Simulation summary

GGA-PBE predicts that Hf$_3$Cr$_3$CN$_5$ [P3m1] has an atomic volume of 10.4 Å3/atom.

GW (G0W0@PBE) predicts that GeO2 [Pa-3] has a calculated bandgap of 1.88 eV. As measured, GeO2 (rutile, P42/mnm) has a band gap of 4.6 eV.

GW (G0W0@PBE) predicts that InAl$_3$N$_4$ [P3m1] (-1% biaxial strain in the (0001) plane) has a calculated minimum direct energy gap of 2.514 eV.

PET-OMAD-S (machine-learned potential) predicts that tungsten trisulfide [P$\bar{4}$2$_1$m] has an atomic volume of 25.0 Å3/atom.

PET-OMAD-S (machine-learned potential) gives HfTi$_2$NbSi$_4$ [Pmmm] a G$_{Hill}$ of 37.07 GPa, a Young's modulus (Voigt–Reuss–Hill average) of 102.1 GPa, a ν$_{VRH}$ of 0.377, a longitudinal wave velocity of the polycrystalline aggregate of 5.372 km s⁻¹, a polycrystalline transverse sound velocity of 2.386 km s⁻¹ and a Debye temperature (elastic) of 323.0 K.

GGA-PBE predicts that La2PN [P4/mmm] (on the lattice of Y2PN) has a Debye temperature (elastic) of 361.7 K.

GFN1-xTB (tight binding) gives cubic gallium phosphide an atomic volume of 22.5 Å3/atom. As measured, GaP (F-43m) has a volume of 20.24 Å³/atom (diffraction).

GFN1-xTB (tight binding) gives MoSi$_3$C$_4$ [P3m1] an atomic volume of 12.0 Å3/atom.

rev-vdW-DF2 predicts that Cd3Br4Cl2 [P-1] (-3.6% biaxial strain in the (100) plane) (remark: doubtful) has an orientationally averaged effective hole mass (harmonic average) of 1.168 m_0.

HSE06@PBE predicts that Sn$_2$OF$_2$ [C2/m] (-1.5% uniaxial strain along [001]) has a calculated minimum direct energy gap of 3.355 eV.

GGA-PBEsol gives TiMo$_2$SiC$_4$ [P3m1] (P3m1 order with 40% unlike pairs) an atomic volume of 12.0 Å3/atom.

PET-OMAD-S (machine-learned potential) gives silver arsenide [P6$_3$/mmc] a bulk elastic modulus of 90 GPa.

PET-OMAD-S (machine-learned potential) gives delta-molybdenum mononitride [P6$_3$mc] (-0.75% biaxial strain in the (0001) plane) an atomic volume of 9.7 Å3/atom. In the lab, unstrained MoN (P63mc) shows a volume of 10.01 Å³/atom (diffraction).

HSE gives WMoS$_3$Se [P3m1] a calculated bandgap of 1.29 eV.

GGA-PBEsol gives NiAs-type AlP [P63/mmc] a unit-cell edge length a of 3.570 angstrom, a length of lattice vector c of 5.758 angstrom, a volumetric mass density of 3.028 g cm⁻³, a mean NN distance of 2.514 angstrom, a minimum first-shell coordination distance d$_{min}$ of P of 2.514 angstrom and a maximum distance from P to its first-shell neighbors of 2.514 angstrom. Measurements on AlP (cubic, F-43m) find a density of 2.4 g/cm³ (300 K).

PBE+U predicts that K6TiCrO7 [Pc] has an atomic volume of 19.6 Å3/atom.